Task: estimate the DFT-r2SCAN result for CaCu5-type Cu<sub>5</sub>Sr (under biaxial strain of -3% in the (0001) plane) (remark: without LO-TO splitting).
Answer: top optical phonon 241 cm-1

Task: estimate the DFT-PBEsol result for H2TaNbO6 (space group R-3) (remark: without LO-TO splitting).
Answer: top optical phonon 1247 cm-1

Task: estimate the DFT-PBEsol result for a sheet of S<sub>3</sub>Sb<sub>2</sub> (biaxial in-plane strain ε = -0.5%) (remark: without LO-TO splitting).
Answer: top optical phonon 294 cm-1

Task: estimate the MACE-MPA-0 (machine-learned potential) result for tetragonal Al<sub>2</sub>CoRu (space group No. 123) (remark: without LO-TO splitting).
Answer: top optical phonon 356 cm-1

Q: What does DFT-PBE give for trigonal Ge<sub>7</sub>Sn (space group No. 156) (remark: without LO-TO splitting)?
A: The top optical phonon is 264 cm-1.
Measurements on Ge0.875Sn0.125 (alloy, diamond cubic, biaxially strained, Fd-3m) find a highest zone-centre phonon of 295 cm⁻¹ (film, 125 K, Raman spectroscopy).

Task: estimate the DFT-PBE result for cubic Al<sub>4</sub>As<sub>3</sub>P (space group No. 215) (remark: without LO-TO splitting).
Answer: top optical phonon 385 cm-1

Q: What does SevenNet-l3i5 (machine-learned potential) give for TiWN2 (space group Pmm2) (remark: without LO-TO splitting)?
A: The top optical phonon is 593 cm-1.

Task: estimate the SevenNet-0+D3(BJ) (machine-learned potential) result for Au2SO4 (space group Fddd) (remark: without LO-TO splitting).
Answer: top optical phonon 969 cm-1